Calculated properties

Fe3Co2Ni7 in C2, -2% biaxial strain in the (001) plane by MEAM (force field) => V/N 11.0 Å³/atom
coesite (SiO2) in C2/c, -1% biaxial strain in the (100) plane by SevenNet-0 (machine-learned potential) => V/N 11.7 Å³/atom; vs experiment: unstrained SiO2 (C2/c): volume = 11.39 Å³/atom (diffraction)